First-principles data

According to DFT (r2SCAN), Ca₂LaYCu₂Se₆ in Pm has an average volume per atom of 25.1 Å3/atom.

At the vdW-DF3-opt2 level, CaAuZn₃ in I4mm shows an average volume per atom of 19.0 Å3/atom.

At the PET-OMAD-S (machine-learned potential) level, BaSrCuP₂ in Cmc2₁ ((001) plane strained biaxially by +2%) shows an average volume per atom of 26.2 Å3/atom.

At the DFT-PBEsol level, TaCo3 in P63/mmc shows an average volume per atom of 11.6 Å3/atom. As measured, TaCo3 (Pm-3m) has a volume of 12.36 Å³/atom (diffraction).

According to DFT-PBEsol, Ti₂Nb₂CrN₅ in R-3m (R-3m ordered phase, 43% dissimilar pairs) has an average volume per atom of 9.6 Å3/atom.

At the DFT-PBEsol level, Ge2Te3 in P1 shows an average volume per atom of 27.5 Å3/atom.

At the MS-PBEl level, AlB₄N₅ in I-4 shows an average volume per atom of 6.8 Å3/atom.

According to SevenNet-l3i5 (machine-learned potential), ordered FeIn₀.₂Al₀.₈ in P4/mmm has an average volume per atom of 12.7 Å3/atom.

According to DFT-PBEsol, CdIn₂GeAs₄ in I-42m has an average volume per atom of 26.5 Å3/atom.

According to N12, Cu₄InSn₂Sb in Pmm2 has an average volume per atom of 17.8 Å3/atom.

At the r²SCAN+D3(BJ) level, As₂SSe₂ in R-3m (-1.2% axial strain in the [11-20] direction) shows an average volume per atom of 21.8 Å3/atom.

According to PET-OMat-S (machine-learned potential), In₂Ga₃N₄Sb in R3m has an average volume per atom of 16.8 Å3/atom.